First-principles data

We ran LDA on VWSSe3 in P3m1, No. 156 (remark: doubtful: it includes the strain energy of another functional's geometry) and found that its formation energy per atom is -0.65 eV/atom.
When In2PAs in P3m1 is calculated with PET-OMAD-S (machine-learned potential), the formation energy per atom is -0.19 eV/atom.
We ran PET-MAD-S 1.6 (machine-learned potential) on cubic perovskite CsCaF3 in Pm-3m and found that its formation energy per atom is -3.77 eV/atom.
We ran r2SCAN+rVV10 on ordered Hg0.5Zn0.5Se in R3m, No. 160 (remark: doubtful: it includes the strain energy of another functional's geometry) and found that its formation energy per atom is -0.47 eV/atom.
We ran LDA on Ga4TeSe2S in P3m1 and found that its formation energy per atom is -0.51 eV/atom.
When RuPt2Ni2Si4 in P3m1, No. 156 is calculated with RPBE, the formation energy per atom is -0.25 eV/atom.
When GeAs2S2Te2 in I-4m2, No. 119 is calculated with r²SCAN (remark: doubtful: it includes the strain energy of another functional's geometry), the formation energy per atom is 0.16 eV/atom.
When ordered BaZr0.5Ti0.5O3 in P4mm, No. 99 is calculated with GGA-PBE, the formation energy per atom is -3.23 eV/atom.
When CaZrO3 in Cm is calculated with MACE-MPA-0 (machine-learned potential), the formation energy per atom is -3.32 eV/atom. Experiment gives CaZrO3 (Pnma) a formation enthalpy of -1765.2 kJ/mol (298 K).
We ran GGA-PBEsol on an atomically thin sheet of ordered HfS0.5Se1.5 (remark: doubtful: it includes the strain energy of another functional's geometry) and found that its formation energy per atom is -1.42 eV/atom.
We ran GGA-PBE on Co4InGe in P-6m2, No. 187 and found that its formation energy per atom is 0.18 eV/atom.
When ordered In0.5Ga0.5Sb0.25As0.75 in R3m, No. 160 is calculated with GGA-PBE, the formation energy per atom is -0.20 eV/atom.
We ran GGA-PBE on Heusler Co2MnSi and found that its formation energy per atom is -0.44 eV/atom. Experimentally, Co2MnSi (Fm-3m) has a formation enthalpy of -169 kJ/mol (at 298 K, by direct synthesis calorimetry).
When LiLaAg4Ge4 in P4mm, No. 99 is calculated with GGA-PBE (remark: doubtful: it includes the strain energy of another functional's geometry), the formation energy per atom is -0.15 eV/atom.
We ran LAK on Mn2SnTiO6 in R3 (remark: doubtful: it includes the strain energy of another functional's geometry) and found that its formation energy per atom is -2.41 eV/atom.
We ran WC on Ga3AlP2As2 in P3m1 (remark: doubtful: it includes the strain energy of another functional's geometry) and found that its formation energy per atom is -0.38 eV/atom.
We ran GGA-PBEsol on W3MoO12 in P4/mmm and found that its formation energy per atom is -2.13 eV/atom.
We ran GGA-PBE on InSbTe2 in I4/mcm, No. 140 (remark: doubtful: it includes the strain energy of another functional's geometry) and found that its formation energy per atom is -0.02 eV/atom.
When Hf2ZrMoO8 in Amm2, No. 38 is calculated with GGA-PBE, the formation energy per atom is -2.98 eV/atom.
When Ti2Mo3Co3 in Amm2, No. 38 is calculated with WC (remark: doubtful: it includes the strain energy of another functional's geometry), the formation energy per atom is 0.10 eV/atom.
When Ca2LaNbO6 in Fm-3m, No. 225 is calculated with GGA-PBE (remark: doubtful: it includes the strain energy of another functional's geometry), the formation energy per atom is -2.81 eV/atom.
When TaAlW5Mo in R3m, No. 160 is calculated with LAK (remark: doubtful: it includes the strain energy of another functional's geometry), the formation energy per atom is 0.03 eV/atom.
We ran GGA-PBEsol on Ru3Pt in Pmm2, No. 25 and found that its formation energy per atom is 0.04 eV/atom.
When ZrHf3Si2Ge2 in Pm is calculated with GGA-PBEsol, the formation energy per atom is -0.84 eV/atom.
When ordered Na0.5Li0.5TaO3 in Pmm2, No. 25 is calculated with GGA-PBEsol, the formation energy per atom is -2.70 eV/atom.
When Fe2Ni in Cmcm is calculated with SevenNet-l3i5 (machine-learned potential), the formation energy per atom is -0.05 eV/atom.
When Ti4Pt3NiGe4 in R3m, No. 160 is calculated with GGA-PBEsol, the formation energy per atom is -0.84 eV/atom.
We ran BLYP on TaCo2Al in P4/mmm, No. 123 (remark: doubtful: it includes the strain energy of another functional's geometry) and found that its formation energy per atom is -0.36 eV/atom.
When La2Co2Cd in P4/mbm, No. 127 is calculated with GGA-PBE, the formation energy per atom is -0.12 eV/atom.
When AlB5N6 in P31m, No. 157 is calculated with PET-MAD-S 1.6 (machine-learned potential), the formation energy per atom is -1.25 eV/atom.
When ordered Sn0.5Ge0.5S0.5Se0.5 in Pmc21, No. 26 is calculated with LDA, the formation energy per atom is -0.37 eV/atom.
When Ge3Si3N8 in R3 is calculated with GGA-PBE (remark: doubtful: it includes the strain energy of another functional's geometry), the formation energy per atom is -0.52 eV/atom.